DFT results

| crystal | symmetry | method | calculated VBM–CBM gap [eV] | experiment |
|---|---|---|---|---|
| CuSe2Ta | P63mc | HSE06 | 0.28 | - |
| SrTaN2 | R-3m | r2SCAN | 0.00 | - |
| As4Ga2MgSi | I-4 | r2SCAN+rVV10 | 0.97 | - |
| Ge2I2ORb4S7Sb2 | P1 | HSE06 | 2.94 | - |
| AlGe2Sn2 | I-4 | r2SCAN+rVV10 | 0.00 | - |
| B12Li5Si2 | P-1 | HSE06 | 0.00 | - |
| MgO3Zn2 | Cmc21 | G0W0 with spin-orbit coupling | 4.09 | MgO3Zn2 (alloy, P63mc): band gap = 3.99 eV (film, optical transmission) |
| chalcopyrite BeSnAs2 | I-42d | r2SCAN | 0.98 | - |
| Al6Ba4O16W | I-4m2 | HSE06 | 5.57 | - |
| Au2MgO4 | I41/a | HSE06 | 3.10 | - |
| As2Br4Hg4Zn | I-4 | r2SCAN+rVV10 | 1.86 | - |
| PbSSeSr | P4/mmm | G0W0 with spin-orbit coupling | 0.78 | - |
| As2Hg | P41212 | HSE06 | 0.69 | - |
| SiTe2 | Ibam | HSE06 | 1.12 | - |
| O3PbRb2 | Cmc21 | DD-r2SCANH with spin-orbit coupling | 3.95 | - |
| KSbO2 | Pbcm | HSE06 | 3.66 | - |
| cubic perovskite BaO3Si | - | HSE06 | 3.16 | - |
| Ni3Sn-type Mn3Sn | - | r2SCAN | 0.00 | band gap = 0 eV (a metal, no gap) |
| Ni2CdIn | Fm-3m | r2SCAN | 0.00 | - |
| AlH4Li | Cmmm | TASK | 4.48 | - |
| O4SnZr | Pmn21 | HSE06 | 4.02 | - |
| Nb5Ge3 | I4/mcm | r2SCAN | 0.00 | band gap = 0 eV (a metal, no gap) |
| CaO4Sb2 | C2/m | HSE06 | 3.74 | - |
| Li2BiSbSe4 | P21/m | r2SCAN+rVV10 | 1.31 | - |
| IrOs11Si12 | P3 | r2SCAN | 0.00 | - |
| C2HfNb | I41/amd | HSE06 | 0.00 | - |
| Ac5InTe4 | I4/m | r2SCAN+rVV10 | 0.00 | - |
| CaLiO6TaTi | R3 | HSE06 | 4.74 | - |
| CaK2Si4 | Pmmn | HSE06 | 2.00 | - |
| Cu2Ti3Nb2O12 | C2 | HSE06 | 2.01 | - |
| As3Cd2PSn2 | C2 | HSE06 | 0.51 | - |
| LuO6TaTi | P21/c | HSE06 | 5.33 | - |